Simulation summary

| Formula | Symmetry | Case | experiment | Method | Result |
|---|---|---|---|---|---|
| triclinic Mn2Fe3CrP6O24(1-21) | P1 | - | - | DFT (r2SCAN) | surface energy γ 0.51 J m⁻² |
| α-NbO2 | I41/a | - | band gap 0.88 eV | hybrid DFT (HSE06) | calculated Eg 1.50 eV |
| rhombohedral Ti5In2N3 | R-3m | - | - | DFT (r2SCAN) | density 6.37 g/cc; energy above the lowest-energy combination of other phases 12 meV atom⁻¹; cohesion energy 5.61 eV per atom; D(EF) 0.59 per eV per atom |
| monoclinic ZrSrGeO5 | C2/c | - | - | r2SCAN+rVV10 | volume 14.0 A^3/atom |
| Ti5Al2C3 | R-3m | - | - | DFT (r2SCAN) | enthalpy of formation -0.85 eV per atom |
| cubic ordered GaSb0.25As0.75 | P-43m | - | - | DFT (r2SCAN) | αV/3 at 300 K (r2SCAN, full QHA) 7.1 10⁻⁶/K; fraction of the positive contribution to thermal expansion canceled by modes with negative Grüneisen parameters at 300 K (r2SCAN) 7 % |
| tetragonal In4Pd15Zr | P4/mmm | - | - | DFT (r2SCAN) | magnetization M 0.00 Bohr magnetons per atom |
| monoclinic RuTb2LiO6 | P2_1/c | - | - | r2SCAN+rVV10 | enthalpy of formation -2.81 eV per atom |
| orthorhombic CuY2S | Cmcm | - | - | DFT (r2SCAN) | magnetization M 0.00 Bohr magnetons per atom |
| tetragonal MoNiSr2O6 | - | - | volume 12.16 Å³/atom (diffraction) | r2SCAN+U | volume 12.2 A^3/atom |
| tetragonal ZrMgN2 | I4_1/amd | light: sun, lifetime: 1, gap: HSE06, bands: semilocal | - | AMSET (on r2SCAN's bands) | electron mobility (μe) of the cell's absorber 461.7 cm²/Vs; hole mobility in the cell 121.0 cm²/Vs |
| tetragonal Ir2YP | I4_1/amd | - | - | DFT (r2SCAN) | bulk elastic modulus 199 GPa |
| monoclinic Sr2CuO6H6 | P2_1/c | - | - | hybrid DFT (HSE06) | HSE06 mean altermagnetic band splitting 0.0218 eV |
| orthorhombic ScLaO3 | Imma | - | - | r2SCAN+rVV10 | elastic shear modulus 83.5 GPa; elastic modulus (E) 215 GPa |
| monoclinic ordered AgTe0.5S1.5 | Cc | carriers: holes | - | HSE06 with spin-orbit coupling where it matters, at 300 K | valence-band DOS effective mass md* from HSE06 2.10 m_0 |
| tetragonal InAgSiS4 | I-4 | - | - | DFT (r2SCAN) | enthalpy of formation -0.66 eV per atom |
| monoclinic FeSr2N2 | C2/m | - | - | DFT (r2SCAN) | elastic shear modulus 31 GPa; elastic modulus (E) 80 GPa |
| MnP-type IrSi | Pnma | - | - | derived from r2SCAN and from the RPA on formation and cohesion (on r2SCAN's orbitals) | absolute deviation of the functional's formation energy E_f from the RPA value 0.091 eV per atom |
| rhombohedral Y2CTe | R-3m | - | - | DFT (r2SCAN) | elastic shear modulus 60 GPa; elastic modulus (E) 148 GPa |
| InAsO4·H2O | P-1 | - | - | DFT (r2SCAN) | volume 11.0 A^3/atom |
| tetragonal Al2CoMn | I4/mmm | - | - | DFT (r2SCAN) | density 5.57 g/cc; energy above the lowest-energy combination of other phases 80 meV atom⁻¹; cohesion energy 4.13 eV per atom; D(EF) 0.40 per eV per atom |
| tetragonal Mn2Nd2BaO7 | I4/mmm | - | - | DFT (r2SCAN) | bulk elastic modulus 164 GPa |
| tetragonal CrAlSbO6 | P4_2nm | - | - | hybrid DFT (HSE06) | site magnetic moment (max.) 1.71 Bohr magnetons; magnetic polarization J 0.00 T; energy change from FM to the most stable non-FM ordering -3 meV per magnetic atom |
| orthorhombic SnRb2O2 | P2_12_12_1 | - | - | DFT (r2SCAN) | magnetization M 0.00 Bohr magnetons per atom |